## Ba2IrO4 (I4/mmm, no. 139)
LDA results
N(E) within ~0.2 eV of EF: 0.547 states/eV per atom

## Sc5Ir6Al (Immm, no. 71)
HSE06 results
calculated bandgap: 0.00 eV

## NiNb2S4Se2 (C2/m)
rVV10 results
volume: 20.4 Å^3/atom

## AgPd2Sn4 (R-3m, no. 166)
MS2 results
remark: doubtful
N(E) within ~0.2 eV of EF: 0.353 states/eV per atom

## pyrite-type titanium dioxide
M06-SX results
calculated min. direct gap: 3.791 eV
orientationally averaged effective hole mass (harmonic average): 0.762 m_e
median ħω of optical transitions: 6.729 eV
observed: TiO2 (anatase, I41/amd): smallest direct gap 3.98 eV (experiment quoted from earlier work), hole mass 0.8 m_e

## HgZn4S2Se3 (R3m, no. 160), -2.4% isotropic strain within the (10-10) plane
Stillinger-Weber (force field) results
strain energy per atom: 9.795 meV/atom
average of the two in-plane principal stresses (tension taken as positive): -2.965 GPa

## FePd6Ni (P4/mmm, no. 123)
PBEsol+SOC results
calculated bandgap: 0.00 eV

## Mg2LaZnP3 (P6_3/mmc, no. 194)
PBEsol results
volume: 22.2 Å^3/atom

## La2SnO2 (I4/mmm, no. 139)
MACE-MPA-0 (machine-learned potential) results
Hill shear modulus: 34.62 GPa
E_Hill: 88.81 GPa
stiffness matrix element C11: 129.2 GPa
stiffness matrix element C12: 38.05 GPa
stiffness matrix element C13: 38.60 GPa
stiffness matrix element C33: 124.0 GPa

## AgSb2Br12 (P-1)
r2SCAN+D3(BJ) results
average nearest-neighbor distance: 2.566 Å
length of lattice vector a: 6.759 Å
b lattice parameter: 7.041 Å
c: 11.25 Å
avg. 1NN shell distance (Br site): 2.648 Å

## SnZrMoSe6 (P3m1)
r2SCAN+rVV10 results
volume: 24.0 Å^3/atom

## Y3Co7Ni2 (R-3m, no. 166)
HSE06 results
remark: doubtful
formation energy from the elements: -0.23 eV atom⁻¹

## Hf4AgIn3 (I4/mmm, no. 139)
r2SCAN results
length of lattice vector a: 4.348 Å
c: 17.54 Å
calculated density: 11.68 g/cm³
average nearest-neighbor distance: 3.067 Å

## V2FeC2 (Cmc21)
TPSS results
calculated bandgap: 0.00 eV

## RuNi6Ag3 (P3m1)
PBEsol results
volume: 12.7 Å^3/atom

## AlGa4NP4 (R3m, no. 160), -4.5% isotropic strain within the (0001) plane
PBEsol results
strain energy per atom: 52.03 meV/atom
average of the two in-plane principal stresses (tension taken as positive): -10.81 GPa

## Ni2BiSbO8 (Imm2, no. 44)
r2SCAN+rVV10 results
N(E) within ~0.4 eV of EF: 0.110 states/eV per atom
spin polarization ratio near the Fermi energy: 94.62 %
largest local spin magnetic moment μ_spin: 1.052 μB

## Ta2CrFe (P4/mmm)
r2SCAN results
calculated density: 13.48 g/cm³
average nearest-neighbor distance: 2.658 Å

## CrFe3 (P4/mmm)
PBEsol results
total magnetic moment per atom: 1.46 μ_B/atom

## C7H6P2 (P21)
HSE06+D3 results
length of lattice vector a: 8.172 Å
b lattice parameter: 5.949 Å
c: 8.559 Å
calculated density: 1.368 g/cm³
average nearest-neighbor distance: 1.210 Å
cell angle beta (conventional cell): 117.5 °

## Ba7Bi3S2 (I4/mmm, no. 139)
rMS-RPBEl results
N(E) within ~0.4 eV of EF: 0.468 states/eV per atom

## Ga6InN2As5 (Cm, no. 8)
PBEsol results
calculated bandgap: 0.00 eV

## Mo6AlSi (P4/mmm, no. 123)
PET-OMAD-S (machine-learned potential) results
formation energy from the elements: 0.05 eV atom⁻¹

## V2MnSn5Si (C2, no. 5), +2.4% isotropic strain within the (001) plane
PBEsol results
remark: doubtful
N(E) within ~0.2 eV of EF: 0.604 states/eV per atom
spin polarization ratio near the Fermi energy: -27.73 %
largest local spin magnetic moment μ_spin: 2.655 μB
strain energy per atom: 7.990 meV/atom
average of the two in-plane principal stresses (tension taken as positive): 2.640 GPa